Computed values

BN, sheet, +2% biaxial strain in its plane / HSE06@PBE / electron affinity: 1.00 eV
Sb4SSe2Te3 (Cm), -1% isotropic strain within the (001) plane / PET-OMAD-S+D3(BJ) (machine-learned potential) / energy relative to the unstrained cell: 0.821 meV/atom / mean in-plane stress, positive in tension: -0.513 GPa
Nb2K2O3Se3 (R3m) / DFT-PBE / volume: 19.2 Å³/atom
rutile HfO2 (P4_2/mnm) / CHGNet 0.3.0 (machine-learned potential) / volume: 12.7 Å³/atom [experiment: HfO2 (P21/c): volume 11.53 Å³/atom (diffraction)]
PbSrF4 (P4/mmm) / DFT-PBEsol / volume: 16.5 Å³/atom
CuMgO2 (Cm) / MACE-MPA-0 (machine-learned potential) (remark: without LO-TO splitting) / highest zone-center phonon: 540 cm-1
GaInPAs (Cm) / DFT-PBEsol / mean distance from the As site to its 4 nearest neighbours: 2.534 Å
CuCo (P-6m2) / WC / density of states within about 0.2 eV of the Fermi level: 1.019 states/eV per atom / mean Fermi velocity: 3.171 10⁵ m/s / spin polarisation near the Fermi level: -66.04 % / largest spin moment on one atom: 1.645 μB
ZnNa3Cl5 (I4/mcm) / DFT (LDA) / calculated band gap: 3.48 eV
C14 Os2Y (P6_3/mmc) / DFT-r2SCAN / lattice constant a: 5.267 Å / lattice constant c: 8.930 Å / density: 14.53 g/cm³ / mean distance to the nearest neighbour: 2.768 Å [experiment: a = 5.307, c = 8.79 Å (hexagonal Laves C14, MgZn2-type, 300 K, powder XRD)]
Au2Rb5CsGe8 (Pmm2), -2.4% isotropic strain within the (001) plane / DFT-PBEsol / hole mass (harmonic mean over directions): 0.459 m_e / energy relative to the unstrained cell: 5.221 meV/atom / mean in-plane stress, positive in tension: -1.039 GPa
half-Heusler CoNbSb, +2.4% isotropic strain within the (001) plane / DFT-PBEsol / volume: 17.6 Å³/atom